Benchmark for BaSiO3 (P212121)

Formation energy. Experiment gives -1623.6 kJ/mol, or -3.3655 eV/atom (formation enthalpy, 298 K), -1628 kJ/mol, or -3.375 eV/atom (formation enthalpy, 298 K, calorimetry) and -1610 kJ/mol, or -3.33 eV/atom (formation enthalpy). Calculations give -3.285 eV/atom with r2SCAN0, -3.127 eV/atom with MACE-MPA-0 (machine-learned potential), -3.096 eV/atom with SevenNet-0+D3(BJ) (machine-learned potential), -3.275 eV/atom with r2SCAN+rVV10, -3.091 eV/atom with HSE06, -3.046 eV/atom with PBEsol, -3.27 eV/atom with the RPA on formation and cohesion (on r2SCAN's orbitals), -3.228 eV/atom with r²SCAN and -2.969 eV/atom with PBE.